Computed values

SevenNet-0 (machine-learned potential) predicts that MgZnSi4O10 in Amm2 has a lowest optical phonon at the zone centre (negative if imaginary) of 119.6 cm⁻¹.
PBE+D3(BJ)-ATM gives YScSi2O7 in C2 (uniaxially strained by +2% along [100]) a computed band gap of 4.67 eV.
Measurements on unstrained WN (P-6m2) find a volume of 10.23 Å³/atom (diffraction). PBE predicts that delta-WN in P-6m2 (-1% biaxial strain in the (11-20) plane) has a volume of 10.2 Å³/atom.
PBE predicts that CsKTeCl6 in F-43m (uniaxially strained by -2% along [110]) has a computed smallest direct gap of 2.793 eV.